First-principles data

Calculations on O_i[0] in tetragonal WSi2 (space group I4/mmm) (27-atom cell, Si-rich) with DFT-PBE yield a formation energy of 2.0 eV. Calculations on the zinc blende ScN(1 1 0) surface (8.6 Å film) with DFT-r2SCAN yield a mean nearest-neighbour (NN) spacing of 2.053 Å, a height difference between the highest and lowest nuclei in the film of 6.727 Å and a shortest interatomic distance of 2.013 Å. Calculations on V_Zn[0] (next to 4 S) in BeZn2S2Te (space group Imm2) (30-atom cell, from the pure elements) with PET-MAD-S 1.6+D3(BJ) (machine-learned potential) yield a formation energy of 2.8 eV. With DFT-PBEsol, we obtain for TiTaGe2Si2 (space group F222) a DOS within ~0.2 eV of EF of 0.282 states/eV per atom. With DFT-PBE, we obtain for PtCuAl3 intermetallic (space group P3m1) a DOS within ~0.2 eV of EF of 0.200 states/eV per atom. Calculations on Ge3Sn4Si (space group Cm) with DFT-PBEsol yield a mass density of 5.333 g/cm^3, a mean nearest-neighbour (NN) spacing of 2.552 Å, a cell length a of 14.21 Å, a cell parameter along the b axis of 4.301 Å, a c-axis length of 7.455 Å and a β angle of the conventional unit cell of 99.85 deg. Calculations on Zn substituting for Sc in a sheet of ScSbTe3 (1 in 4) with DFT-PBEsol yield a cell length a of 4.096 Å, a cell parameter along the b axis of 7.248 Å, a thickness excluding van der Waals radii of 7.370 Å, a mean distance between the dopant and its 6 nearest neighbours of 3.222 Å and an areal strain based on area per atom of -1.106 %. With DFT (LDA), we obtain for a sheet of r-BN (space group R3m) (2 layers) (remark: doubtful) an ionization potential of 6.0 eV. With optB86b-vdW, we obtain for a sheet of GaSe (space group P-6m2) (4 layers) an EA of 4.3 eV. Measurements on GaSe (phase not stated) find an electron affinity of 3.35 eV. Calculations on Bi3Se4 (space group R-3m) with DFT (LDA) yield a formation enthalpy of -0.3 eV atom⁻¹. Measurements on Bi3Se4 (R-3m) find a formation enthalpy of -204.5 kJ/mol (powder, 298 K, EMF of concentration cells). Calculations on V_N[0] (site 1 of 4) in indium aluminum nitride (In3AlN4) (space group P3m1) (32-atom cell) with DFT-r2SCAN yield a maximum change in position of a host atom of 0.181 Å. Calculations on cobalt iridium carbide (Co2Ir2C) (space group P4/mmm) with DFT-PBE yield a magnetic moment of 0.9 Bohr magnetons per atom. Calculations on a sheet of WS2 (space group P63/mmc) (2 layers) with DFT-HSE06 yield an ionization potential of 5.7 eV. As measured, WS2 (R3m) has an ionisation energy of 5.74 eV (film, 1 layer). Calculations on ZrTiO4 (space group I-4m2) with HSE03 yield a calculated bandgap energy of 3.5 eV. When ZrTiO4 (alloy, Pbcn) is measured, the band gap is 3.65 eV (diffuse reflectance at room temperature). With DFT-PBE, we obtain for TaNb2C3 (space group P-3m1) a formation enthalpy of -0.6 eV atom⁻¹. With DFT-PBEsol, we obtain for C_i[0] in Al3In intermetallic (space group I4/mmm) (36-atom cell) a DOS within ~0.4 eV of EF of 0.437 states/eV per atom.